Simulation summary

DFT-LDA run on SbH4Br (P4/nmm) (remark: doubtful) finished: effective mass of electrons = 0.31 m0
TPSS run on ZrTiAs2Se2 (C2/m) (remark: doubtful: it includes the strain energy of another functional's geometry) finished: formation energy per atom = -1.06 eV atom⁻¹
TASK run on TiCr2AlC2 (titanium chromium aluminum carbide) (P63/mmc) finished: density of electronic states g(E) within roughly 0.4 eV on either side of the Fermi level = 0.412 states/eV per atom, DOS spin polarization near E_F = 34.31 %, highest spin magnetic moment among all atomic sites = 2.157 μ_B
r²SCAN run on Ag5Au3 intermetallic (P2/m) finished: average first-shell bond length around the Au site = 2.906 Å
MACE-MPA-0 (machine-learned potential) run on Y2PN2 (I4/mmm), lattice fixed to that of U2PN2 finished: elastic constant C11 = 92.94 GPa, elastic constant C12 = 60.81 GPa, elastic constant C13 = 102.1 GPa, elastic constant C33 = 124.0 GPa, elastic constant C44 = -5.97 GPa
PET-OMat-S (machine-learned potential) run on CrTa4NbB6 (P2/m) finished: lowest Γ-point phonon frequency excluding acoustic modes (imaginary reported as negative) = 127.9 cm⁻¹
GGA-PBEsol run on AuGa (P21/m) finished: volume per atom = 17.2 Å³/atom [experiment: AuGa (Pnma): volume = 17.14 Å³/atom (diffraction)]
PBEsol+DMFT run on ZnTiN2 (I-42d) finished: max. long-lived d moment (PM state) = 0.000 μ_B, max. d-shell μ_inst = 1.335 μ_B
PET-OMat-S (machine-learned potential) run on Pt4GeTe5 (R-3m) finished: bulk modulus B = 90 GPa
GGA-PBEsol run on MnCo2Ni9 intermetallic (P4/mmm), at 4 gigapascals finished: θ_D from elastic constants = 532.7 K
GGA-PBEsol run on Na2BaNb2O7 (I4/mmm) finished: volume per atom = 13.3 Å³/atom
GGA-PBEsol run on TaIr intermetallic (Cmcm) finished: polycrystalline transverse sound velocity = 2.233 km/s, θ_D from elastic constants = 295.7 K
DD-RSH-CAM run on AlSI (P21/m) finished: calculated E_gap = 3.14 eV
GGA-PBEsol run on AuCu2GeTe4 (I-42m), +2% biaxial strain in the (001) plane finished: density of electronic states g(E) within roughly 0.2 eV on either side of the Fermi level = 0.467 states/eV per atom, energy relative to the unstrained structure = 3.582 meV per atom, mean in-plane stress σ_∥ (positive = tensile) = 1.041 GPa
rVV10 run on AsOF (Cc) finished: effective mass of electrons = 0.75 m0
GGA-PBEsol run on TaTiMn4B2 (tantalum titanium manganese boride) (Amm2), uniaxial [100] strain of +2.4% finished: a-axis lattice constant = 6.756 Å, lattice parameter b = 2.904 Å, lattice parameter c = 8.686 Å, volumetric mass density = 9.165 g/cm3, avg. NN distance r_NN = 2.162 Å, minimum first-shell coordination distance d_min of B = 2.092 Å